Calculated properties

Task: estimate the r2SCAN result for Hf5In4Rh2 (space group Pbam).
Answer: shear modulus 64 GPa and Young's modulus 163 GPa

Q: What does r2SCAN give for PdRuF6 (space group R-3)?
A: The formation energy is -1.79 eV per atom.

Q: What does r²SCAN+rVV10 give for the (11-20) surface of LiGaSe2 (space group P3m1)?
A: The surface energy is 0.28 J/m².

Q: What does r²SCAN+rVV10, against HSE06's band edges give for H in an interstitial position in CaCs2I6Sn (space group P21/c)?
A: The defect's donor level, below the conduction-band bottom is 1.24 eV, the defect's acceptor level, above the valence-band top is 0.52 eV and the defect's deepest level, from the nearer band edge is 0.52 eV.

Task: estimate the r2SCAN result for C6Sb2Ti9 (space group P-31m).
Answer: calculated band gap 0.00 eV

When PS (C2/c) is measured, the volume is 23.57 Å³/atom (diffraction).
Task: estimate the r²SCAN+rVV10 result for PS (space group P21/c).
Answer: volume 24.0 Å³ per atom

Q: What does r2SCAN give for Y2Ge3 (space group Fmmm)?
A: The density is 5.87 g/cm³, the energy above competing phases is -8 meV/atom, the cohesive energy is 4.80 eV/atom and the states at Fermi level is 0.30 per eV per atom.

Task: estimate the r²SCANh result for AsGe15IrO48Sn7 (space group P1).
Answer: calculated band gap with spin-orbit coupling 1.67 eV, density 5.22 g/cm³ and energy above competing phases 85 meV/atom

Q: What does HSEsol give for AgAl27Sn14Te14 (space group P1)?
A: The formation energy is -0.13 eV per atom.

Task: estimate the PBEsol result for Co3Ge3KLa (space group P4/nmm).
Answer: volume 20.4 Å³ per atom

Q: What does r²SCAN+rVV10, with faces that a learned potential relaxed and DFT didn't give for AlBi4CsSn2Ti9 (space group P-6m2)?
A: The formation energy of a 5 nm particle, from slabs that a learned potential relaxed and DFT didn't is -0.181 eV per atom.

Experimentally, AsGe (monoclinic layered, C2/m) has a band gap of 0.8 eV (single crystal, 77 K, scanning tunnelling spectroscopy).
Task: estimate the HSE06 result for AsGe (space group Cmce).
Answer: calculated band gap 1.54 eV

Q: What does r²SCAN+rVV10 give for the (11-20) surface of SiNH (space group R3m)?
A: The surface energy is 1.14 J/m².

Task: estimate the r2SCAN result for Al7N6NaO2 (space group P2/m).
Answer: mean surface energy of the equilibrium shape 1.03 J/m², share of the equilibrium shape on its main form of face 66 %, flatness of the equilibrium shape 3.51, elongation of the equilibrium shape 1.29 and formation energy of a 5 nm particle -1.753 eV per atom

Task: estimate the r2SCAN result for BiLa3O6(110) (space group Ia-3).
Answer: surface energy 0.72 J/m²

Task: estimate the r2SCAN result for Fe3Ni3Te6Tl2 (space group P1).
Answer: formation energy -0.17 eV per atom

Task: estimate the r2SCAN result for HfMoSi(210) (space group Pnma).
Answer: work function 4.42 eV

Task: estimate the r2SCAN result for Ga2Mn5Si(100) (space group I4/mmm).
Answer: work function 4.51 eV

Task: estimate the r2SCAN result for AgS8TaW3 (space group P63/mmc).
Answer: magnetic moment 0.00 μB per atom

Q: What does r2SCAN give for CoGe2Sm (space group Immm)?
A: The formation energy is -0.60 eV per atom.

Task: estimate the r2SCAN result for GdLuO5Si (space group P21/c).
Answer: formation energy -3.59 eV per atom

Task: estimate the r2SCAN result for AlGa2Ni5 (space group Cmmm).
Answer: density 8.35 g/cm³, energy above competing phases 13 meV/atom, cohesive energy 4.48 eV/atom and states at Fermi level 0.46 per eV per atom

Q: What does r2SCAN give for BaCaMg4N4 (space group P-3m1)?
A: The volume is 14.3 Å³ per atom.

Task: estimate the r²SCAN, from the Fermi surface result for IrRu2V (space group Cmcm).
Answer: mean plasma frequency 4.72 eV

Task: estimate the PBEsol result for LuPa3N4 (space group P4/nmm).
Answer: density 13.36 g/cm³, energy above competing phases 19 meV/atom and states at Fermi level 0.56 per eV per atom

Task: estimate the r²SCAN+rVV10 result for a neutral missing S atom in AsK3S11Sm4Sr5 (space group Pmma) (remark: 4f moments left out).
Answer: change of the net moment by a vacancy 0.96 μB

Q: What does r²SCAN+rVV10 give for Mg2CoGa (space group P63/mmc)?
A: The bulk modulus is 72 GPa.

Task: estimate the r²SCAN+D4 result for Ge3Sb2Se6 (space group P3m1).
Answer: magnetic moment 0.00 μB per atom

Task: estimate the r²SCAN+rVV10 result for LiSr2CuAs2 (space group Pmmn).
Answer: bulk modulus 53 GPa

Task: estimate the r2SCAN result for As8InSi24 (space group P-3m1).
Answer: share of the equilibrium shape on its main form of face 85 %, flatness of the equilibrium shape 10.94 and elongation of the equilibrium shape 1

Task: estimate the r2SCAN result for CsPd3 (space group R-3).
Answer: magnetic moment 0.00 μB per atom

Task: estimate the r2SCAN result for L10 AgPd.
Answer: density 11.12 g/cm³, energy above competing phases 16 meV/atom, cohesive energy 3.55 eV/atom and states at Fermi level 0.37 per eV per atom